DFT results

[HSEsol] rock-salt potassium fluoride: theoretical band gap = 8.27 eV; vs experimental value: band gap = 11.0 eV (NaCl structure, approximate value)
[vdW-DF3-opt2] wurtz-stannite CdGeLi₂S₄: theoretical band gap = 2.21 eV; vs experimental value: band gap = 3.15 eV
[OFR2] S₃SnTl₂ [C2/m]: theoretical band gap = 0.89 eV; vs experimental value: band gap = 1.44 eV (monoclinic)
[B3LYP] kagome-staircase nickel orthovanadate: theoretical band gap = 4.06 eV; vs experimental value: band gap = 2.35 eV (Kagome staircase, commensurate antiferromagnetic state, single crystal, 1.6 K, optical absorption)
[PBE0] EuGeS₄Zn [Fddd]: theoretical band gap = 1.93 eV; vs experimental value: EuGeS4Zn (orthorhombic, Fdd2): band gap = 2.26 eV (single crystal)
[r²SCAN0] Eu₂Ge₂OS₆Zn [P4̄2₁m], on the r2SCAN structure: theoretical band gap = 2.93 eV; vs experimental value: band gap = 2.35 eV (powder, diffuse reflectance)
[r²SCANh] bcc chromium: theoretical band gap = 0.00 eV; vs experimental value: band gap = 0 eV (bcc, a metal, no gap)
[rev-vdW-DF2] yellow-phase cesium tin iodide: theoretical band gap = 2.00 eV
[HSEsol] Cu2MgSiS4 [Pmn21]: theoretical band gap = 3.08 eV; vs experimental value: band gap = 3.2 eV (powder, UV/Vis/NIR diffuse reflectance)
[HLE17] pyrite-type ruthenium disulfide [Pa3̄], on the r2SCAN structure: theoretical band gap = 1.17 eV; vs experimental value: band gap = 1.4 eV
[HISS] orthorhombic FeLuO₃ [Pnma], on the r2SCAN+U structure: theoretical band gap = 4.70 eV; vs experimental value: optical gap = 2.06 eV (orthorhombic perovskite, powder, direct-transition Tauc fit, UV-vis absorbance)
[LAK] Tl4Nb2S11 [P-1]: theoretical band gap = 1.57 eV